Calculated properties

At the SG4 level, rhombohedral Hf2WAl3 (R-3m) shows a density of states within about 0.2 eV of the Fermi level of 0.644 states/eV per atom, a shear modulus (Hill average) of 100.7 GPa, a Young's modulus (Hill average) of 247.6 GPa, an elastic constant C11 of 273.5 GPa, an elastic constant C12 of 85.07 GPa and an elastic constant C13 of 91.78 GPa. At the DFT (LDA) level, trigonal RbNaHgF6 (P312) (remark: doubtful: a missing or small moment may come from starting with too little spin, or none) shows a density of states within about 0.2 eV of the Fermi level of 1.197 states/eV per atom. At the DFT (LDA) level, Ir2CoNi (C2/m) (+0.75% uniaxial strain along [100]) shows a density of states within about 0.2 eV of the Fermi level of 1.524 states/eV per atom, a mean Fermi velocity of 3.034 10⁵ m/s, a spin polarisation near the Fermi level of -10.37 % and a largest spin moment on one atom of 1.400 μB. According to r²SCAN-L, ZrPtS4 (Cm) has a density of states within about 0.2 eV of the Fermi level of 0.316 states/eV per atom. According to DFT-HSE06, tetragonal TaRuAl (I4mm) has a density of states within about 0.2 eV of the Fermi level of 0.272 states/eV per atom and a mean Fermi velocity of 4.392 10⁵ m/s. At the HSE12s+SOC level, orthorhombic TiMoRuPt (Pmmm) shows a density of states within about 0.2 eV of the Fermi level of 0.787 states/eV per atom and a mean Fermi velocity of 5.089 10⁵ m/s. At the DFT-PBEsol level, B19 VPt (Pmma) shows a density of states within about 0.2 eV of the Fermi level of 0.950 states/eV per atom, a mean Fermi velocity of 3.303 10⁵ m/s, a Drude plasma energy (mean over directions) of 5.140 eV and a resistivity times mean free path, ρλ (mean over directions) of 7.824 10⁻¹⁶ Ω m². At the DFT (LDA) level, orthorhombic SiC (silicon carbide) (Amm2) shows a density of states within about 0.2 eV of the Fermi level of 0.262 states/eV per atom. According to DFT-PBEsol, BaPd3Ga2 (P6/mmm) has a density of states within about 0.2 eV of the Fermi level of 0.255 states/eV per atom, a shear modulus (Hill average) of 48.17 GPa, a Young's modulus (Hill average) of 125.8 GPa, an elastic constant C11 of 166.1 GPa, an elastic constant C12 of 63.08 GPa and an elastic constant C13 of 80.61 GPa. According to DFT-HSE06, hexagonal ZrZn2 (P-62m) (remark: doubtful: the average over energy may be far from the value at the Fermi level itself, and can even change the other way) has a density of states within about 0.2 eV of the Fermi level of 0.208 states/eV per atom. At the DFT-PBEsol level, orthorhombic NbPt2 (Immm) (shear strain of +3% between the [100] and [001] directions) shows a density of states within about 0.2 eV of the Fermi level of 0.533 states/eV per atom, a mean Fermi velocity of 6.263 10⁵ m/s, an energy relative to the unstrained cell of 3.622 meV/atom and a shear stress of 2.490 GPa. According to DFT-HSE06, cubic HfCo3B (Pm-3m) (remark: doubtful: the average over energy may be far from the value at the Fermi level itself, and can even change the other way) has a density of states within about 0.2 eV of the Fermi level of 0.094 states/eV per atom. At the MS-PBEl level, cubic ScZnIn (F-43m) shows a density of states within about 0.2 eV of the Fermi level of 0.234 states/eV per atom and a mean Fermi velocity of 4.209 10⁵ m/s. According to DFT-r2SCAN, hexagonal VS (vanadium monosulfide) (P-6m2) (keeping the NbS lattice) has a density of states within about 0.2 eV of the Fermi level of 0.988 states/eV per atom and a mean Fermi velocity of 2.821 10⁵ m/s. At the DFT-r2SCAN level, La2PdCuGe2 (P-6m2) shows a density of states within about 0.2 eV of the Fermi level of 0.488 states/eV per atom. According to DFT-HSE06, hexagonal SnSTe (P63mc) has a density of states within about 0.2 eV of the Fermi level of 0.183 states/eV per atom. According to DFT-PBEsol, BaSrNb2O6 (Fm-3m) (at 10 GPa) has a density of states within about 0.2 eV of the Fermi level of 0.221 states/eV per atom. At the DFT (LDA) level, trigonal HfPbSe3Te (P3m1) (under biaxial strain of +2.4% in the (0001) plane) shows a density of states within about 0.2 eV of the Fermi level of 0.249 states/eV per atom. At the DFT (LDA) level, Ga4N3Sb (P3m1) (on the lattice of Ga4N3As) shows a density of states within about 0.2 eV of the Fermi level of 0.320 states/eV per atom. At the v2-sregTM level, TaMo8 (I4/mmm) (+0.75% shear strain between [001] and [100]) shows a density of states within about 0.2 eV of the Fermi level of 0.517 states/eV per atom. At the DFT-r2SCAN level, PtRuAl2 (Fm-3m) shows a density of states within about 0.2 eV of the Fermi level of 0.273 states/eV per atom, a mean Fermi velocity of 4.817 10⁵ m/s, a Drude plasma energy (mean over directions) of 4.417 eV and a resistivity times mean free path, ρλ (mean over directions) of 20.36 10⁻¹⁶ Ω m². According to r²SCAN+SOC, orthorhombic ZrV2C2 (Immm) (keeping the TiV2C2 lattice) has a density of states within about 0.2 eV of the Fermi level of 0.363 states/eV per atom. According to DFT-HSE06, Ti2TaAl3 (Cmmm) has a density of states within about 0.2 eV of the Fermi level of 0.498 states/eV per atom. According to MS-PBEl, orthorhombic Zr2NbTaN4 (Pmm2) has a density of states within about 0.2 eV of the Fermi level of 0.407 states/eV per atom. At the WC level, Ti3NbZn2 (P4/mmm) shows a density of states within about 0.2 eV of the Fermi level of 1.040 states/eV per atom. At the DFT-PBEsol level, MgPt2Ni (Cmmm) (+2.25% shear strain between [010] and [100]) shows a density of states within about 0.2 eV of the Fermi level of 0.992 states/eV per atom, a mean Fermi velocity of 3.568 10⁵ m/s, a largest spin moment on one atom of 0.000 μB, an energy relative to the unstrained cell of 2.434 meV/atom, a shear stress of 2.502 GPa and a spin polarisation near the Fermi level of -10.26 %. At the HSE12 level, rhombohedral Pd2CuSn4 (R-3m) shows a density of states within about 0.2 eV of the Fermi level of 0.274 states/eV per atom. At the r²SCAN+SOC level, hexagonal ZrPdGa (P-6m2) (remark: doubtful) shows a density of states within about 0.2 eV of the Fermi level of 0.656 states/eV per atom. At the r²SCAN+SOC level, cubic Ca2CuSi (Fm-3m) (keeping the Ca2AgSi lattice) shows a density of states within about 0.2 eV of the Fermi level of 0.429 states/eV per atom and a mean Fermi velocity of 5.322 10⁵ m/s. According to DFT-HSE06, rhombohedral Ti2InN (R-3m) (keeping the Hf2InN lattice) has a density of states within about 0.2 eV of the Fermi level of 0.462 states/eV per atom and a mean Fermi velocity of 3.652 10⁵ m/s. As measured, Mn3Ge (Pm-3m) has an ordered moment of 0.87 μB (powder, for Mn, saturation magnetisation per Mn). At the MS-PBEl level, Cu3Au-type Mn3Ge shows a density of states within about 0.2 eV of the Fermi level of 0.883 states/eV per atom, a mean Fermi velocity of 1.488 10⁵ m/s, a spin polarisation near the Fermi level of -73.81 % and a largest spin moment on one atom of 2.303 μB. According to DFT-PBEsol, cubic VRu2Zn (Fm-3m) (P = 10 GPa) has a density of states within about 0.2 eV of the Fermi level of 0.909 states/eV per atom and a mean Fermi velocity of 3.268 10⁵ m/s.